CoB (Pnma, #62), uniaxial strain ∥ [010]: -2.4% by DFT (PBE) -> maximum distance from Co to its first-shell neighbors 2.134 Å, average strain perpendicular to the loading direction 0.851 %
MnP-type FeAs, 5 GPa by DFT (LDA) -> highest spin moment of any atom 0.806 μB [expt.: FeAs (MnP type, Pnma) at ambient pressure: ordered moment 0.5 μB (for Fe, double-helical spin order)]
ordered WTiS0.5Se3.5 (Pm, #6) by PBE+D3(BJ) -> mean distance between the titanium site and the 6 closest atoms 2.533 Å
ScTaO4 (P-4m2, #115) by DFT (PBEsol) (remark: doubtful) -> electron band mass 0.64 m₀
MnFeNi6 (P4/mmm, #123), uniaxial strain ∥ [001]: +1% by DFT (LDA) -> unit-cell edge length a 4.874 Å, c 3.490 Å, theoretical density 9.273 g/cm^3, average nearest-neighbor distance ⟨d_NN⟩ 2.429 Å, smallest first-neighbour distance of nickel 2.420 Å, maximum distance from Ni to its first-shell neighbors 2.461 Å
4H-CdI2 (P63mc) by GW (G0W0@PBEsol) -> calculated minimum direct energy gap 3.428 eV [expt.: smallest direct gap 3.8 eV (at an unstated temperature, by optical reflectivity, on a single crystal)]
Co4N (Pm-3m) by DFT (PBEsol) -> DOS within ~0.2 eV of E_F 1.329 states/eV per atom, spin polarization near E_F -79.11 %, modulus of rigidity (Hill average) 111.2 GPa, Hill Young's modulus E_H 290.8 GPa, elastic stiffness c11 460.7 GPa, elastic stiffness c12 147.4 GPa
alpha-SnO, +0.8% biaxial strain parallel to (001) by PBE+D3(BJ) -> unit-cell edge length a 3.868 Å, c 4.721 Å, theoretical density 6.333 g/cm^3, average nearest-neighbor distance ⟨d_NN⟩ 2.251 Å, smallest first-neighbour distance of tin 2.251 Å, maximum distance from Sn to its first-shell neighbors 2.251 Å [expt.: unstrained SnO (litharge type (B10), P4/nmm): a = 3.796 Å; unstrained SnO (tetragonal, P4/nmm): density 6.39 g/cm³]
TiTa (Cmmm, #65), under uniaxial strain of +2.4% in the [100] direction, other dimensions fixed by PBEsol+SOC -> DOS within ~0.2 eV of E_F 1.850 states/eV per atom, mean magnitude of the group velocity on the Fermi surface 3.246 10⁵ m/s
Si3H, sheet by DFT (r2SCAN) -> VBM depth below vacuum 4.77 eV
SrFCl (P63/mmc) by revPBE -> heat of formation -3.30 eV atom⁻¹
ZrSiC2 (P3m1, #156) by DFT (PBEsol) -> theoretical density 4.529 g/cm^3, average nearest-neighbor distance ⟨d_NN⟩ 1.981 Å, unit-cell edge length a 3.292 Å, c 16.80 Å, mean distance between the zirconium site and the 4 closest atoms 2.139 Å
ordered PbZr0.5Ti0.5O3 (P4mm, #99), -0.8% biaxial strain parallel to (001) by AM05 -> atomic volume 13.5 Å^3/atom
Li2PdH4 (I4/mmm) by MACE-MPA-0+D3(BJ) (machine-learned potential) -> modulus of rigidity (Hill average) 15.62 GPa, Hill Young's modulus E_H 40.66 GPa, elastic stiffness c11 102.2 GPa, elastic stiffness c12 -7.47 GPa, elastic stiffness c13 9.08 GPa, elastic stiffness c33 82.06 GPa
In2NP (Pmc21), +2% uniaxial strain along [100], other dimensions held by SevenNet-l3i5+D3(BJ) (machine-learned potential) (remark: without LO-TO splitting) -> highest Γ-point phonon frequency 467 1/cm
ordered Ba0.5Ca0.5AuSi (Pmm2, #25) by PET-OMAD-S (machine-learned potential) (remark: without LO-TO splitting) -> highest Γ-point phonon frequency 349 1/cm
K2AgSbBr6 (Fm-3m, #225) by DFT (r2SCAN) -> atomic volume 34.5 Å^3/atom
Cs2AgMn3F12 (R-3m) by PBE+U -> heat of formation -2.75 eV atom⁻¹
Sn2S3Se (Ima2), +2% biaxial strain in the (001) plane by DFT (PBEsol) -> calculated minimum direct energy gap 0.603 eV
ordered W0.8Mo0.2N (P-6m2, #187) by PET-OMAD-S (machine-learned potential) -> modulus of rigidity (Hill average) 116.5 GPa, Hill Young's modulus E_H 314.9 GPa, elastic stiffness c11 536.2 GPa, elastic stiffness c12 212.7 GPa, elastic stiffness c13 280.7 GPa, elastic stiffness c33 564.8 GPa
ScYAl2O6 (P-3m1, #164) by DFT (r2SCAN) -> calculated minimum direct energy gap 4.981 eV
GeSi2O6 (C2) by PBE0@PBE -> calculated minimum direct energy gap 7.465 eV
AuSn2Sb2 (C222, #21) by r2SCAN+D3(BJ) (remark: doubtful: the cells may differ in a second way, such as a distortion that only some of them made, so their differences needn't come from the stated change) -> DOS within ~0.2 eV of E_F 0.433 states/eV per atom
Fe3CoPt3Ni5 (Pmm2, #25) by DFT (r2SCAN) (remark: doubtful: it includes the strain energy of another functional's geometry) -> heat of formation -0.22 eV atom⁻¹